Simulation summary

[r2SCAN] intermetallic SrAu₂Zn₃ (#191): magnitude of e²qQ/h at the Zn site = 17.7 MHz, highest NQR transition frequency for Zn = 4.99 MHz
[r2SCAN] intermetallic LaInAl (#62): μ_La = 0.17 μ_B
[r2SCAN] intermetallic FeCo₄Ga (#12): μ_Fe = 3.01 μ_B, μ_Ga = -0.06 μ_B
[HSE06] titanium tin oxide (TiSn₂O₄) (#135): calculated minimum vertical gap between the valence and conduction bands = 1.99 eV, calculated SOC-corrected band gap = 1.95 eV, calculated min. direct gap (incl. SOC) = 1.97 eV; vs experiment: band gap 1.5 eV (powder, surface photovoltage spectroscopy), optical gap 1.5 eV (roughly, the onset of the photovoltage, at an unstated temperature, by surface photovoltage spectroscopy, on a powder)
[r²SCAN+rVV10] C₁₃H₂₂O₄ (#2): ⟨V_Bader⟩(C) = 7.5 Å^3, ⟨V_Bader⟩(H) = 6.6 Å^3, ⟨V_Bader⟩(O) = 14.0 Å^3
[r2SCAN] MoAs4 (C2/c): small-sphere absorption in water over the 400–700 nm range = 6.5 μm²/μm³, small-sphere absorption in water over the 700–1350 nm range = 2.4 μm²/μm³
[r2SCAN] intermetallic Y₂Co₃Al (#194): average volume per atom = 17 A^3/atom
[r²SCAN+rVV10 shifted to the HSE06 gap] C₂₄H₃₆N₂O₄S₂ (#2): RI (long-wavelength limit) = 1.68, electronic contribution to the dielectric constant = 2.82, real part of the complex refractive index at 589 nm = 1.71, long-wavelength Δn = 0.182, double refraction for 589 nm light = 0.209, Abbe number Vd = 32
[r2SCAN] Pd4Au (Immm): magnetic moment = 0.3 μB/atom
[r2SCAN] BaZn6Ge2 (P4/mmm): ε2^inter(0.5 eV) = 55, ε2^inter(0.75 eV) = 45, ε2^inter(1 eV) = 24, ε2^inter(1.25 eV) = 27, ε2^inter(1.5 eV) = 26, ε2^inter(2 eV) = 28
[r²SCAN with spin–orbit coupling] radium chromium tantalum oxide (Ra₂CrTaO₆) (#225): Cr orbital magnetic moment (spin quantization axis along c) = -0.035 μ_B, m_orb(Cr) for M ∥ a = -0.035 μ_B
[r2SCAN] barium gold gallium germanide (Ba₂Au₃GaGe₄) (#115): reflectivity (450 nm) = 48 %, reflectivity (550 nm) = 52 %, reflectivity (633 nm) = 53 %, reflectivity (650 nm) = 54 %
[r²SCAN+U+rVV10] TlGe₂VBr₈ (#147): unsigned on-site spin magnetic moment (V, w/ SOC) = 1.84 μ_B
[r2SCAN] scandium titanium zinc nitride (ScTi₂ZnN) (#123): real relative permittivity (n² − k²) at 633 nm = 6.2, ε″(633 nm) = 19
[r2SCAN] K3ScTa2O8 (P-3m1): energy above hull (E_hull) = 77 meV/atom, cohesive energy (E_coh) = 6.11 eV/atom, mass per unit volume = 4.73 g/cc, E_form (SOC) = -2.882 eV/atom
[r2SCAN] Cu3O2(AsO4) (Cmc21): shortest As–O distance = 1.68 Å, shortest Cu–O distance = 1.82 Å